C4H5N3BrCl (P-1): calculated and measured properties

Volume
- measured: 11.97 Å³/atom (158 K, diffraction)
- calculated, PET-MAD-S 1.6+D3(BJ) (machine-learned potential): 11.75 Å³/atom
- calculated, HSE06+D3(BJ): 11.99 Å³/atom
- calculated, PET-OMAD-S+D3(BJ) (machine-learned potential): 11.18 Å³/atom
- calculated, rVV10: 11.8 Å³/atom
- calculated, rev-vdW-DF2: 11.88 Å³/atom
- calculated, r²SCAN+rVV10: 11.63 Å³/atom
- calculated, HSE06+D3: 12.25 Å³/atom
- calculated, r²SCAN+D3(BJ): 11.8 Å³/atom